* tetragonal InCuPt<sub>2</sub> (space group P4/mmm, #123): PBEsol average volume per atom 15.2 Å³/atom
* cubic Cu<sub>3</sub>CaSi<sub>4</sub>O<sub>12</sub> (space group Im-3, #204): B3LYP average volume per atom 8.5 Å³/atom
* orthorhombic Sr<sub>3</sub>SiCl<sub>2</sub> (space group Immm, #71): PET-MAD-S 1.6 (machine-learned potential) average volume per atom 31.4 Å³/atom
* CsAcS2 (space group R3m): r²SCAN+rVV10 average volume per atom 34.6 Å³/atom
* rhombohedral CuPd (space group R-3m, #166): MACE-MPA-0 (machine-learned potential) average volume per atom 13.9 Å³/atom; vs experimental value: CuPd (Pm-3m): volume = 13.34 Å³/atom (diffraction)
* BaCu2P4 (space group Fddd): r²SCAN average volume per atom 18.8 Å³/atom
* Li2ZnHfS4 (space group P-42m): r²SCAN average volume per atom 21.5 Å³/atom
* rutile VO<sub>2</sub> (space group P4<sub>2</sub>/mnm, #136): PET-OMat-S (machine-learned potential) (remark: doubtful: it relaxed to a cell whose proportions differ from the given one's by over 8%) average volume per atom 10.3 Å³/atom; vs experimental value: volume = 9.77 Å³/atom (diffraction)